Calculations on BaAlSiH (No. 156) (-0.8% biaxial strain in the (0001) plane) with GW (G0W0@LDA) yield a calculated band gap of 1.0 eV.
Calculations on W₄VN₅ (No. 87) (at 3 GPa) with GGA-PBE yield a calculated band gap of 0.0 eV.
Calculations on W₃ReS₅Se₃ (No. 156) with r²SCAN yield a calculated band gap of 0.0 eV.
Calculations on LiVNBr (No. 187) (on the lattice of LiVNCl) with PBE+D3(BJ) yield a calculated band gap of 0.0 eV.
With GGA-PBEsol, we obtain for Sr₂TiSnO₆ (No. 123) (P4/mmm order with 67% unlike pairs) a calculated band gap of 2.9 eV.
Measurements on In0.5Ga0.5N (alloy, wurtzite, P63mc) find a band gap of 1.75 eV (film, 295 K, optical absorption). With GW (G0W0@PBE), we obtain for ordered In₀.₅Ga₀.₅N (No. 156) a calculated band gap of 0.7 eV.
With LDA+U, we obtain for Na2WO4 (Fd-3m) a calculated band gap of 4.9 eV.
With RPBE, we obtain for Ag₅NiSn₂ (No. 25) (+0.8% uniaxial strain along [001]) a calculated band gap of 0.0 eV.
Calculations on Ga₂AlSb₃ (No. 12) (+1% biaxial strain in the (001) plane) with r²SCAN yield a calculated band gap of 0.0 eV.
With PBE0, we obtain for MgScS₂I (No. 119) a calculated band gap of 3.8 eV.
Calculations on Fe₅Co₃ (No. 65) with GGA-PBE yield a calculated band gap of 0.0 eV.
With GGA-PBE, we obtain for CoNiAl₄ (No. 166) a calculated band gap of 0.0 eV.
Calculations on HfWCo (No. 69) (+0.75% biaxial strain in the (100) plane) with GGA-PBE yield a calculated band gap of 0.0 eV.
In experiments on GaAl2N3 (alloy, P63mc), the band gap is 4.87 eV (film, optical transmittance and reflectance). Calculations on GaAl₂N₃ (No. 156) with LAK yield a calculated band gap of 3.9 eV.
Experimentally, SnO2 (P42/mnm) has a band gap of 3.6 eV (bulk). Calculations on fluorite-type tin(IV) oxide with r²SCAN yield a calculated band gap of 0.4 eV.
With PBE0@PBE, we obtain for Sr₂Ca₂As₂O (No. 35) (+2% biaxial strain in the (100) plane, other dimensions held) a calculated band gap of 2.8 eV.
When Mg0.5Zn0.5O (alloy) is measured, the band gap is 4.5 eV (film, metastable solid solution). Calculations on MgZnO2 (P3m1) (+1% biaxial strain in the (11-20) plane) with HSE06@PBE yield a calculated band gap of 3.5 eV.
Calculations on ScAlN2 (P4/mmm) (-2.4% biaxial strain in the (100) plane) with GW (G0W0@LDA) yield a calculated band gap of 1.4 eV.
Calculations on a 2D form of germanium(II) telluride with HSEsol yield a calculated band gap of 0.9 eV.
With GW (G0W0@PBE), we obtain for AlB₃N₄ (No. 187) a calculated band gap of 4.7 eV.
Calculations on CaTi₄P₆O₂₄ (No. 148) with AM05 yield a calculated band gap of 3.0 eV.
With GGA-PBE, we obtain for a 2D form of ordered GeS₀.₅Se₀.₅ a calculated band gap of 1.3 eV.
Calculations on HfGeO4 (Cmmm) (-3% biaxial strain in the (001) plane) with HSE06@PBE yield a calculated band gap of 3.7 eV.
In the lab, PbGeO3 (phase not stated) shows an optical gap of 3.94 eV (powder, nanostructure, flower-like microstructures of nanorods 100-300 nm wide, optical absorption edge). Calculations on lead metagermanate (No. 155) with HSE06@PBE yield a calculated band gap of 2.0 eV.
Calculations on CuSn (No. 191) (+1.2% biaxial strain in the (0001) plane) with GGA-PBEsol yield a calculated band gap of 0.0 eV.
With GGA-PBEsol, we obtain for ordered Hg₀.₅Zn₀.₅S₀.₅Se₀.₅ (No. 160) (-1% uniaxial strain along [0001]) a calculated band gap of 0.2 eV.
With revPBE, we obtain for SrAg₂Sn₂ (No. 139) a calculated band gap of 0.0 eV.
With HSE06, we obtain for a 2D form of lead monoselenide (+1% uniaxial strain in its plane, at right angles to a shortest lattice vector, other dimensions held) a calculated band gap of 1.7 eV.
With LDA, we obtain for CdSnO2 (P21/m) (at 9 GPa) (remark: doubtful: the gap is so narrow that the bands may be crossed or inverted) a calculated band gap of 0.1 eV.
Experimentally, Zn3InGaO6 (amorphous) has an optical gap of 2.95 eV (298 K, nominal target composition, film Zn content differs, Tauc plot). With RPBE, we obtain for Zn₃InGaO₆ (No. 160) (+1.2% uniaxial strain along [1-100]) a calculated band gap of 1.4 eV.
With PW91, we obtain for InVC₂ (No. 160) a calculated band gap of 0.6 eV.
Calculations on nitratine (nitrate of soda) (No. 167) (-2.4% biaxial strain in the (0001) plane) with GGA-PBEsol yield a calculated band gap of 2.9 eV.